Simulation summary

When substitutional lanthanum on the strontium site (10-fold site) in Al1 F1 O4 Sr3 (I4/mcm, no. 140) (1 in 12) is calculated with WC (remark: doubtful: the moment doesn't fit the electron count, so bands are partly filled on this k-mesh), the net spin moment of the cell is 0.887 μB and the largest spin moment on one atom is 0.258 μB.
In the lab, W (Im-3m) shows a shear modulus of 160.6 GPa (293 K), a Young's modulus of 410 GPa (bcc, 293 K), a C11 of 523 GPa (single crystal, 293 K), a C12 of 198 GPa (cubic, single crystal, 293 K), a C44 of 161 GPa (bcc, single crystal, 298 K) and a Poisson's ratio of 0.27 (polycrystal, 298 K, typical value, isotropic). We ran SevenNet-0 (machine-learned potential) on wolfram and found that its shear modulus (Hill average) is 31.35 GPa, its Young's modulus (Hill average) is 90.88 GPa, its elastic constant C11 is 366.9 GPa, its elastic constant C12 is 267.1 GPa, its elastic constant C44 is 22.75 GPa and its Poisson's ratio (Hill average) is 0.450.
When Be substituting for Al in Al (I4/mmm) (1 in 36) is calculated with DFT (r2SCAN), the density of states within about 0.4 eV of the Fermi level is 0.331 states/eV per atom.
When CoFePtNi (alloy, Fm-3m) is measured, the saturation moment per atom is 1.452 μB (50 K, isothermal magnetization). When CoFePtNi (P2/m) is calculated with BEEF-vdW, the net moment is 1.39 μB per atom.